With LDA, we obtain for Cd₂SSe in No. 156 a computed band gap of 0.6 eV.

Calculations on the calcium bismuth oxide Ca₄Bi₂O in No. 139 (uniaxial [001] strain of +3%, laterally clamped) with PBEsol yield a softest optical mode frequency at q = 0 (negative if unstable) of -69.82 cm⁻¹.

With LDA, we obtain for the palladium gold silver antimonide PdAu₂Ag₂Sb in No. 115 (+1.5% shear deformation between [110] and [001]) an average distance from each atom to its closest neighbor of 2.693 Å, a minimum first-shell coordination distance d_min of Pd of 2.671 Å and a longest Pd–X distance (X = first-shell neighbor) of 2.939 Å.

Calculations on the indium scandium nitride InSc₂N₃ in No. 164 with MACE-MPA-0 (machine-learned potential) yield a softest optical mode frequency at q = 0 (negative if unstable) of 100.4 cm⁻¹.

Calculations on the Nb-V-In compound NbV₂In in No. 40 ((001) in-plane biaxial strain of +0.75%) with PBEsol yield an average DOS within approximately ±0.2 eV of the Fermi level of 1.366 states/eV per atom.

With PBE0, we obtain for 4H-Si in No. 194 a computed band gap of 1.8 eV. As measured, Si (diamond structure, Fd-3m) has a band gap of 1.1 eV (0 K).

Calculations on the cadmium zinc telluride Cd₂ZnTe₃ in No. 8 (uniaxial [001] strain of -1%) with BLYP+D3 yield a cell volume per atom of 34 Å^3/atom.

With AM05, we obtain for PtPdTe₂S₂ in No. 10 (remark: doubtful: it includes the strain energy of another functional's geometry) a formation enthalpy of -0.3 eV atom⁻¹.

With PBEsol, we obtain for In₂GaP₂Bi in No. 156 a cell volume per atom of 27 Å^3/atom.

With HSE06@PBE, we obtain for columbite-type SnO₂ a computed min. direct gap of 3.035 eV. Measurements on SnO2 (Pbcn) find a band gap of 3.74 eV (film, optical transmission).

With PBE, we obtain for PdPt2Te3 in Cmc21 (-1% biaxial strain in the (001) plane) an a of 4.214 Å, a b lattice parameter of 22.02 Å, a c-axis length of 5.742 Å, a mass per unit volume of 10.96 g/cm³, an average distance from each atom to its closest neighbor of 2.793 Å and a minimum first-shell coordination distance d_min of Pd of 2.795 Å.

Calculations on the aluminum gallium nitride Al₅GaN₆ in No. 156 with HSE06 yield a computed min. direct gap of 4.793 eV.

Calculations on GeSi3O8 in P3 with rigid-ion Morse (force field) yield a cell volume per atom of 18 Å^3/atom.

Calculations on BaVO₂S in No. 25 (collinear AFM, moments changing sign from one (100) plane to the next) with PBEsol yield an average DOS within approximately ±0.4 eV of the Fermi level of 0.453 states/eV per atom, a highest spin magnetic moment among all atomic sites of 0.587 Bohr magnetons and an energy relative to the ferromagnetically initialized configuration of 35.81 meV per V atom.

With HSE06@PBE, we obtain for tetragonal BiOI in No. 129 a computed band gap of 2.3 eV. In experiments on it, the band gap is 1.86 eV.

With PBE, we obtain for the tin germanide SnGe₉ in No. 160 (remark: doubtful: it includes the strain energy of another functional's geometry) a formation enthalpy of 0.0 eV atom⁻¹.